Simulation summary

Q: What does HISS+SOC give for the Se$_\text{Pb}^{0}$ defect (site 2 of 2) in MgPb$_2$Sn$_2$Se$_5$ in Imm2 (simulation box of 30 atoms)?
A: The computed max. energy gap near E$_F$ is 0.667 eV and the computed HOMO-LUMO energy gap ΔE$_{HL}$ is 0.667 eV.

Q: What does r2SCAN+D3(BJ) give for the Rh$_\text{In}$ defect (site 1 of 2) in bixbyite In$_2$O$_3$ (substitution level 1/16)?
A: The computed max. energy gap near E$_F$ is 1.168 eV and the computed HOMO-LUMO energy gap ΔE$_{HL}$ is 0.629 eV.
In experiments on undoped In2O3 (bixbyite, Ia-3), the optical gap is 3.71 eV.

Q: What does EV93 give for the V$_\text{Zn}^{0}$ defect in ordered Mg$_{0.5}$Zn$_{0.5}$Se$_{0.5}$Te$_{0.5}$ in R3m (simulation box of 28 atoms)?
A: The computed max. energy gap near E$_F$ is 1.679 eV and the computed HOMO-LUMO energy gap ΔE$_{HL}$ is 0.000 eV.

Task: estimate the r2SCAN result for the Al$_\text{P}^{0}$ defect in Al$_6$PAsSb$_4$ in P1 (simulation box of 48 atoms).
Answer: computed max. energy gap near E$_F$ 0.814 eV and computed HOMO-LUMO energy gap ΔE$_{HL}$ 0.000 eV

Q: What does PBEsol give for Al$_2$TeSe$_4$ in I4/m?
A: The computed max. energy gap near E$_F$ is 1.388 eV and the computed HOMO-LUMO energy gap ΔE$_{HL}$ is 1.388 eV.

Task: estimate the HSE06 result for FrAgGeF$_6$ in P312.
Answer: computed max. energy gap near E$_F$ 4.911 eV and computed HOMO-LUMO energy gap ΔE$_{HL}$ 4.911 eV

Q: What does sX-LDA give for the Se$_\text{Br}$ defect in a sheet of ScBr$_3$ (x_Se = 4.17%) (remark: doubtful)?
A: The computed max. energy gap near E$_F$ is 1.949 eV.

Q: What does HSE06 give for In3GaP3As in Amm2?
A: The computed max. energy gap near E$_F$ is 1.211 eV and the computed HOMO-LUMO energy gap ΔE$_{HL}$ is 1.211 eV.

Q: What does DD-r2SCANH give for Ni substituting for Ag in RbAgZnSe2 in C2/m (1 in 6) (remark: doubtful)?
A: The computed max. energy gap near E$_F$ is 2.999 eV.

Task: estimate the r2SCAN result for the As$_\text{Sc}$ defect in thortveitite-type Sc$_2$Ge$_2$O$_7$ in C2/m (substitution level 1/6).
Answer: computed max. energy gap near E$_F$ 4.242 eV and computed HOMO-LUMO energy gap ΔE$_{HL}$ 4.242 eV

Q: What does LAK give for As substituting for Mg in MgAl2O4 in I41/amd (1 in 4)?
A: The computed max. energy gap near E$_F$ is 1.532 eV and the computed HOMO-LUMO energy gap ΔE$_{HL}$ is 1.532 eV.

Task: estimate the HSE06 result for the Sn$_\text{Ge}^{0}$ defect in ordered HfSn$_{0.5}$Ge$_{0.5}$O$_4$ in Cmm2 (simulation box of 48 atoms).
Answer: computed max. energy gap near E$_F$ 4.518 eV and computed HOMO-LUMO energy gap ΔE$_{HL}$ 4.518 eV

Q: What does DD-r2SCANH give for Cd5HgS3Se3 in Cm?
A: The computed max. energy gap near E$_F$ is 1.837 eV and the computed HOMO-LUMO energy gap ΔE$_{HL}$ is 1.837 eV.

Q: What does HSE06 give for the Zr$_\text{Y}$ defect in YAgS$_2$ in P2$_1$2$_1$2$_1$ (x_Zr = 12.5%)?
A: The computed max. energy gap near E$_F$ is 1.965 eV and the computed HOMO-LUMO energy gap ΔE$_{HL}$ is 0.000 eV.

Q: What does M06 give for CdZn$_2$S$_3$ in R3m?
A: The computed max. energy gap near E$_F$ is 3.242 eV and the computed HOMO-LUMO energy gap ΔE$_{HL}$ is 3.242 eV.

Q: What does HSE06 give for Se substituting for Mg in orthorhombic MgGeN2 in Pna21 (1 in 8)?
A: The computed max. energy gap near E$_F$ is 2.742 eV and the computed HOMO-LUMO energy gap ΔE$_{HL}$ is 2.742 eV.
When MgGeN2 (Pna21) is measured, the band gap is 4.28 eV (film, optical transmittance).